Calculated properties

Formula, Symmetry, Case, Functional, Ionization energy [eV], experimental value
SrBeI4, #88, (103) slab, r2SCAN, 6.37, -
SrLaMnSbO6, #7, (010) slab, r2SCAN+U, 4.92, -
RbK5Si6B18, #8, (010) slab, r2SCAN, 3.48, -
BeSiP2, #122, (110) slab, r2SCAN, 5.85, -
AlSb, #216, (110) slab, r2SCAN+rVV10, 5.09, ionisation energy = 5.22 eV ((110) face)
Mg3Sb2, #142, (112) slab, r2SCAN, 4.40, Mg3Sb2 (P-3m1): ionisation energy = 3.8 eV (photoemission threshold)
Cs4SiI3, #217, (100) slab, r2SCAN, 2.60, -
AcAgOSe, #129, (102) slab, r2SCAN, 4.15, -
cubic As4O6, -, (111) slab, r2SCAN, 7.08, -
Cu2NiCl6, C2/m, (100) surface, r2SCAN+U, 7.08, -
BaMg2P2, #164, (01-11) slab, r2SCAN, 3.76, -
Ac2O2Se, #164, (01-11) slab, r2SCAN+rVV10, 4.57, -